Simulation summary

| Compound | Symmetry | Case | Method | Remark | Result | measured |
|---|---|---|---|---|---|---|
| In2PAs | P-4m2, #115 | (110) plane strained biaxially by +0.8% | PBE0 | - | calculated energy band gap 1.3 eV | - |
| NiPSe3 | C2/m | - | PBE | - | magnetic moment 0.0 μB per atom | - |
| MnMgF4 | Cmmm, #65 | [010] axis strained by +3%, remaining dimensions unchanged | HSE06 | - | calculated energy band gap 5.1 eV | - |
| BiSbSe2Te | R3m, #160 | - | PBE+D3(BJ) | without LO-TO splitting | top zone-centre optical mode 181 cm-1 | highest zone-centre phonon = 186.6 cm⁻¹ (5 K, polarised Raman scattering) |
| 2H-aluminum nitride | - | (0001) plane strained biaxially by -2.4% | LDA | - | εzz (z normal to the (0001) plane) 1.415 % | - |
| ZnCdPt2 | P4/mmm, #123 | - | PBEsol | - | calculated energy band gap 0.0 eV | - |
| GeHf2O6 | C2, #5 | - | PBEsol | - | calculated min. direct gap 4.424 eV | - |
| AlGa2P2Sb | Imm2, #44 | (001) plane strained biaxially by -2.25% | CHGNet 0.3.0 (machine-learned potential) | - | total energy per atom referenced to zero strain 3.948 meV/atom; average of the two in-plane principal stresses (tension taken as positive) -1.232 GPa | - |
| Sc2Ga2AlN5 | I-4m2 | - | PET-OMAD-S (machine-learned potential) | - | K0 165 GPa | - |
| GaCu3Mn3O8 | C2/m, #12 | - | r2SCAN | - | magnetic moment 0.2 μB per atom | - |
| GeSi2 | P-3m1, #164 | +3.6% equibiaxial strain in (0001), other strain components zero | PBEsol | - | minimum optical phonon frequency ω_min at the Γ point (imaginary modes negative) 72.32 cm-1 | - |
| Cd2TaScAs2 | F222, #22 | constrained to the ScTaGa2As2 lattice | r2SCAN | - | electronic DOS in a window of about ±0.2 eV centered on the Fermi energy 0.651 states/eV per atom | - |